{"formula": "tetragonal Mg3Pd2Cu", "sg": "#123", "xc": "GGA-PBEsol", "remark": "without LO-TO splitting", "highest-frequency Γ mode without LO–TO splitting [cm⁻¹]": 288}
{"formula": "monoclinic SnPt3S8", "sg": "#12", "case": "using the SnPt3Se8 cell parameters", "xc": "rVV10", "remark": "without LO-TO splitting", "highest-frequency Γ mode without LO–TO splitting [cm⁻¹]": 291}
{"formula": "ZrNi2P2", "sg": "I4/mmm", "case": "+1% biaxial strain in the (100) plane", "xc": "CHGNet 0.3.0 (machine-learned potential)", "remark": "without LO-TO splitting", "highest-frequency Γ mode without LO–TO splitting [cm⁻¹]": 307}
{"formula": "tetragonal BaNiSn3", "sg": "#107", "case": "(001) biaxial strain, ε = -1%", "xc": "GGA-PBEsol", "remark": "without LO-TO splitting", "highest-frequency Γ mode without LO–TO splitting [cm⁻¹]": 207}
{"formula": "trigonal SbSe", "sg": "#164", "case": "using the SbS cell parameters", "xc": "HSE06+D3(BJ)", "remark": "without LO-TO splitting", "highest-frequency Γ mode without LO–TO splitting [cm⁻¹]": 229}
{"formula": "orthorhombic SrAuSi", "sg": "#51", "xc": "GGA-PBEsol", "remark": "without LO-TO splitting", "highest-frequency Γ mode without LO–TO splitting [cm⁻¹]": 424}
{"formula": "In4S4TeSe", "sg": "C2/m", "xc": "PET-MAD-S 1.6 (machine-learned potential)", "remark": "without LO-TO splitting", "highest-frequency Γ mode without LO–TO splitting [cm⁻¹]": 315}
{"formula": "NbGe2", "sg": "I4/mmm", "xc": "GGA-PBEsol", "remark": "without LO-TO splitting", "highest-frequency Γ mode without LO–TO splitting [cm⁻¹]": 220}
{"formula": "tetragonal CuGa3As2Se2", "sg": "#115", "xc": "PET-MAD-S 1.6 (machine-learned potential)", "remark": "without LO-TO splitting", "highest-frequency Γ mode without LO–TO splitting [cm⁻¹]": 269}
{"formula": "rhombohedral MgZrO3", "sg": "#155", "xc": "GGA-PBEsol", "remark": "without LO-TO splitting", "highest-frequency Γ mode without LO–TO splitting [cm⁻¹]": 729}
{"formula": "tetragonal GeS2", "sg": "#122", "case": "(110) biaxial strain, ε = +1.2%", "xc": "HSE06", "remark": "without LO-TO splitting", "highest-frequency Γ mode without LO–TO splitting [cm⁻¹]": 408}
{"formula": "rhombohedral CaTlSeBr", "sg": "#160", "xc": "rVV10", "remark": "without LO-TO splitting", "highest-frequency Γ mode without LO–TO splitting [cm⁻¹]": 207}
{"formula": "trigonal Cd2OS", "sg": "#156", "case": "at 2 GPa", "xc": "PBEsol+D3(BJ)", "remark": "without LO-TO splitting", "highest-frequency Γ mode without LO–TO splitting [cm⁻¹]": 440}
{"formula": "orthorhombic Ba2Pd3", "sg": "#71", "xc": "GGA-PBEsol", "remark": "without LO-TO splitting", "highest-frequency Γ mode without LO–TO splitting [cm⁻¹]": 167}
{"formula": "Cu10InSn", "sg": "C2/m", "case": "-2.4% biaxial strain in the (010) plane, other dimensions held", "xc": "r²SCAN", "remark": "without LO-TO splitting", "highest-frequency Γ mode without LO–TO splitting [cm⁻¹]": 265}
{"formula": "orthorhombic CsRbLi4BiSb", "sg": "#25", "xc": "PBEsol+D3", "remark": "without LO-TO splitting", "highest-frequency Γ mode without LO–TO splitting [cm⁻¹]": 409}
{"formula": "rhombohedral beta-CuCNS", "case": "+2% strain along the [11-20] axis, no transverse cell relaxation", "observed": "unstrained CuCNS (3-layer polytype, R3m): highest zone-centre phonon = 2173 cm⁻¹ (powder, Raman)", "xc": "r²SCAN", "remark": "without LO-TO splitting", "highest-frequency Γ mode without LO–TO splitting [cm⁻¹]": 2196}
{"formula": "SnCdSeTe", "sg": "P63mc", "case": "on the lattice of SnZnSeTe", "xc": "rVV10", "remark": "without LO-TO splitting", "highest-frequency Γ mode without LO–TO splitting [cm⁻¹]": 195}
{"formula": "monoclinic MgZnPb2Br8", "sg": "#12", "case": "-1.5% uniaxial strain parallel to [010]", "xc": "HSE06+D3(BJ)", "remark": "without LO-TO splitting", "highest-frequency Γ mode without LO–TO splitting [cm⁻¹]": 236}
{"formula": "AgCu2AlO4", "sg": "I-42m", "xc": "r²SCAN", "remark": "without LO-TO splitting", "highest-frequency Γ mode without LO–TO splitting [cm⁻¹]": 699}
{"formula": "monoclinic B8P5Sb3", "sg": "#6", "xc": "r²SCAN", "remark": "without LO-TO splitting", "highest-frequency Γ mode without LO–TO splitting [cm⁻¹]": 808}
{"formula": "Zr2VAl3", "sg": "R-3m", "case": "-1.2% uniaxial strain along [0001]", "xc": "PET-OMat-S (machine-learned potential)", "remark": "without LO-TO splitting", "highest-frequency Γ mode without LO–TO splitting [cm⁻¹]": 443}
{"formula": "trigonal RbLiZnF6", "sg": "#149", "case": "using the RbLiHgF6 cell parameters", "xc": "GGA-PBEsol", "remark": "without LO-TO splitting", "highest-frequency Γ mode without LO–TO splitting [cm⁻¹]": 444}
{"formula": "orthorhombic B2Al2N3As", "sg": "#25", "xc": "HSE06", "remark": "without LO-TO splitting", "highest-frequency Γ mode without LO–TO splitting [cm⁻¹]": 955}